Simulation summary

With DFT-LDA, we obtain for MoWTa2P4 [P3m1, No. 156] (remark: doubtful: it includes the strain energy of another functional's geometry) a formation energy of -0.81 eV atom⁻¹. Calculations on Sn2BiTaO6 [R-3] with DFT (PBEsol) (remark: without LO-TO splitting) yield an ω_max(Γ) of 732 cm⁻¹. When Ti (P63/mmc) is measured, the volume is 17.66 Å³/atom (diffraction). Calculations on titanium [Fm-3m, No. 225] with LAK yield an average volume per atom of 18.2 Å^3/atom. Calculations on IrCu2Al3 [Cmmm] (+1.2% biaxial strain in the (001) plane) with r2SCAN meta-GGA yield a N(E) within ~0.2 eV of EF of 0.240 states/eV per atom, an E(ε) − E(0) of 2.244 meV atom⁻¹ and a mean biaxial stress (tension positive) of 2.357 GPa. When HfTiO4 (orthorhombic, Pbcn) is measured, the optical gap is 3.42 eV (film, annealed, indirect allowed transition, XPS Hf:Ti 0.38:0.62, optical absorption). Calculations on HfTiO4 [P-4m2] with LAK yield a calculated bandgap of 2.97 eV. Calculations on cuprous chromite [C2/m, No. 12] (+1% biaxial strain parallel to (001), zero out-of-plane strain) with DFT (PBEsol) yield a mean NN distance of 1.880 Å, a shortest center-to-vertex distance in the Cu coordination polyhedron of 1.846 Å and a maximum distance from Cu to its first-shell neighbors of 1.846 Å. When Os (hcp (A3), P63/mmc) at ambient pressure is measured, a = 2.72, c = 4.314 Å. When Os (hexagonal, P63/mmc) at ambient pressure is measured, the density is 22.61 g/cm³. With DFT (PBEsol), we obtain for osmium [P6_3/mmc, No. 194] (P = 2.5 GPa) a length of lattice vector a of 2.724 Å, a unit cell dimension c of 4.304 Å, a D_calc of 22.84 g cm⁻³, a mean NN distance of 2.665 Å, a shortest center-to-vertex distance in the Os coordination polyhedron of 2.665 Å and a maximum distance from Os to its first-shell neighbors of 2.724 Å. Calculations on AlB2N3 [Imm2] (+1.5% shear strain between [010] and [001]) with mBJ yield a directionally averaged hole effective mass (harmonic mean) of 0.803 m0. With optB88-vdW, we obtain for BiNb2TaO10 [Amm2, No. 38] (remark: doubtful: it includes the strain energy of another functional's geometry) a formation energy of -2.23 eV atom⁻¹. With DFT-LDA, we obtain for AlGa5P6 [Pm, No. 6] (+1.5% isotropic strain within the (001) plane) a calculated bandgap of 1.29 eV. Calculations on Zr3Se5Te [P3m1] with r2SCAN+rVV10 yield a calculated bandgap of 0.00 eV. Calculations on W3MoS7Se [P3m1] (+1% biaxial strain in the (0001) plane) with HSE06@PBE yield a calculated bandgap of 0.90 eV. With r2SCAN+D4, we obtain for Pr3BePSe4 [P-43m, No. 215] (P = 2 GPa) a calculated bandgap of 0.00 eV. With DFT (PBEsol), we obtain for Ru2WZr3Si3 [Amm2, No. 38] a N(E) within ~0.2 eV of EF of 0.380 states/eV per atom. Measurements on Si3N4 (P63/m) find a formation enthalpy of -828 kJ/mol, or -1.226 eV/atom (powder, 298.15 K, fluorine combustion calorimetry). Calculations on β-silicon nitride (initially P63/m) with PBE+D3(BJ) (remark: doubtful: it includes the strain energy of another functional's geometry) yield a formation energy of -1.32 eV atom⁻¹. Calculations on Al3GaZn2O8 [Cm, No. 8] (+1.5% isotropic strain within the (001) plane) with DFT (PBE) yield an E(ε) − E(0) of 3.235 meV atom⁻¹ and a mean biaxial stress (tension positive) of 3.498 GPa. With DFT (PBEsol), we obtain for ZrCo6Ge6 [P6/mmm] (+1.5% biaxial strain in the (0001) plane) a N(E) within ~0.4 eV of EF of 0.775 states/eV per atom. With DFT (PBEsol), we obtain for TaZrCN [R3m] a N(E) within ~0.2 eV of EF of 0.295 states/eV per atom and a Fermi velocity averaged over the Fermi surface of 7.706 10⁵ m/s. With DFT-LDA, we obtain for InAg [P-6m2, No. 187] (uniaxial strain ∥ [11-20]: +2%, transverse dimensions constant) a N(E) within ~0.2 eV of EF of 0.287 states/eV per atom, an E(ε) − E(0) of 2.345 meV atom⁻¹ and an applied uniaxial stress (σ > 0 for tension) of 1.877 GPa. With DFT (PBE), we obtain for TaBiCa2O6 [I4/m, No. 87] a calculated smallest direct gap of 2.534 eV. With DFT (PBE), we obtain for Fe3GaO6 [R3] (-0.5% biaxial strain in the (0001) plane) a magnetization M of 0.50 μ_B/atom. Calculations on Cd5SeTe4 [I-4] (+1.5% uniaxial strain along [110]) with DFT-LDA yield a directionally averaged hole effective mass (harmonic mean) of 0.114 m0, an E(ε) − E(0) of 0.759 meV atom⁻¹ and an applied uniaxial stress (σ > 0 for tension) of 0.505 GPa. With HSE06+D3(BJ), we obtain for TiSnBa2O6 [Amm2, No. 38] ([001] axis strained uniaxially by +1%) a calculated smallest direct gap of 4.309 eV. Calculations on LiICl2 [R-3m, No. 166] with PBEsol+D3(BJ) yield a directionally averaged hole effective mass (harmonic mean) of 1.178 m0, a C11 of -29.72 GPa, a C12 of 49.93 GPa, a C13 of 10.09 GPa and a C33 of 126.2 GPa. Calculations on AuLi2Ge [F-43m, No. 216] with DFT (PBE) yield a min. optical phonon freq. at Γ (imag. as negative) of 123.1 cm⁻¹. With SCAN, we obtain for VSSe [P6_3mc, No. 186] a N(E) within ~0.2 eV of EF of 0.744 states/eV per atom. Experimentally, ZnTe (F-43m) has a volume of 28.22 Å³/atom (diffraction). With PET-OMat-S (machine-learned potential), we obtain for zinc telluride [F-43m, No. 216] an average volume per atom of 29.5 Å^3/atom. Calculations on W2S3Se [P3m1, No. 156] ([11-20] axis strained uniaxially by +2%) with DFT-LDA yield an E(ε) − E(0) of 4.937 meV atom⁻¹ and an applied uniaxial stress (σ > 0 for tension) of 4.357 GPa. Calculations on NbTi [P3m1, No. 156] with DFT (PBEsol) yield an average volume per atom of 17.3 Å^3/atom. With r2SCAN meta-GGA, we obtain for SnSi3 [P-4m2, No. 115] a min. optical phonon freq. at Γ (imag. as negative) of 106.5 cm⁻¹. With DFT (PBEsol), we obtain for TiGeSi2O8 [Immm, No. 71] (+2% biaxial strain parallel to (100), zero out-of-plane strain) an average electron effective mass of 0.88 m0. Calculations on SnSiO4 [I4_1md, No. 109] with BLYP yield a calculated smallest direct gap of 2.763 eV.